Simulation summary

compound, space group, system, theory, remark, result, observed
RuNiSi₄, R3̄m, -, r2SCAN meta-GGA, -, density of states within about 0.2 eV of the Fermi energy 0.323 states/eV per atom, -
ordered Zr₀.₅Ti₀.₅Si, Pmm2, -, WC, -, density of states within about 0.2 eV of the Fermi energy 0.530 states/eV per atom; average band velocity magnitude at EF 4.232 10⁵ m/s, -
AuN2, Fmmm, on the lattice of AuO2, r2SCAN+rVV10, -, density of states within about 0.2 eV of the Fermi energy 0.686 states/eV per atom; average band velocity magnitude at EF 3.481 10⁵ m/s, -
CuCd₄P₃, P6̄m2, under 1 GPa, DFT (PBEsol), -, density of states within about 0.2 eV of the Fermi energy 0.298 states/eV per atom, -
fluorite-type Al₂Cu, Fm3̄m, -, r2SCAN+SOC, -, density of states within about 0.2 eV of the Fermi energy 0.263 states/eV per atom; average band velocity magnitude at EF 11.94 10⁵ m/s, -
GeSiCSn, Pmn2₁, "+3% [100] uniaxial strain, lateral dimensions fixed", rSCAN, -, density of states within about 0.2 eV of the Fermi energy 0.266 states/eV per atom, -
AuCuSn₂, P3̄m1, (0001) in-plane biaxial strain of -1.6%, DFT-LDA, -, density of states within about 0.2 eV of the Fermi energy 0.306 states/eV per atom; average band velocity magnitude at EF 11.64 10⁵ m/s; energy difference ΔE with respect to the unstrained lattice 5.937 meV per atom; mean in-plane stress (negative in compression) -3.124 GPa, -
Li₃Zr₂Ir₃B, R3m, -2.25% [0001] uniaxial strain, DFT (PBEsol), -, density of states within about 0.2 eV of the Fermi energy 0.579 states/eV per atom; energy difference ΔE with respect to the unstrained lattice 4.488 meV per atom; longitudinal stress in uniaxial tension (+) or compression (−) -4.431 GPa, -
Zr2InC MAX phase, P63/mmc, +1% biaxial strain in the (0001) plane, DFT-LDA, "doubtful: the average over energy may be far from the value at the Fermi level itself, and can even change the other way", density of states within about 0.2 eV of the Fermi energy 0.291 states/eV per atom, -
LaRu₃Si₂, P6/mmm, (101̄0) in-plane biaxial strain of +2%, PBE+SOC, -, density of states within about 0.2 eV of the Fermi energy 0.988 states/eV per atom, -
NdIr3B2, P6/mmm, -, r2SCAN meta-GGA, -, density of states within about 0.2 eV of the Fermi energy 0.177 states/eV per atom; spin polarization ratio near the Fermi energy 25.78 %; max. atomic spin moment ms 2.921 μB, -
rock-salt ZrN, Fm-3m, at 7.5 GPa, DFT (PBEsol), -, density of states within about 0.2 eV of the Fermi energy 0.319 states/eV per atom; average band velocity magnitude at EF 10.54 10⁵ m/s; Drude plasma energy ħω_p averaged over directions 9.098 eV; direction-averaged ρλ 6.466 10⁻¹⁶ Ω m², "ZrN (Fm-3m): plasma energy 8.08 eV (film, Drude-Lorentz fit to a published dielectric function)"